DFT results

tetragonal Ca3Ag2Ga [P4/mmm] by r2SCAN => atomic volume 25 A^3/atom
monoclinic Lu2BiAsO8 [C2] by HSE06 => calculated band gap 3.1 eV
rhombohedral KHCl2 [R-3m] by PBEsol (remark: doubtful) => hole eff. mass (directional harmonic avg.) 1.980 mₑ
monoclinic MoNiSi2 [Cm] by HSE06 (remark: doubtful: it includes the strain energy of another functional's geometry) => enthalpy of formation -0.3 eV per atom
LaPd2Al [R-3m] by PBEsol => electrical resistivity at 300 K 15 micro-ohm cm
monoclinic Cu2CdSiSTe2Se [Cm] by r2SCAN+SOC => atomic volume 24 A^3/atom
Rb2H2Te [C2/c] by optB86b-vdW => electron effective mass m* 1.79 mₑ
zinc-blende cadmium oxide, at 12 GPa by WC => atomic volume 15 A^3/atom [experiment: CdO (Fm-3m) at ambient pressure: volume 12.95 Å³/atom (diffraction)]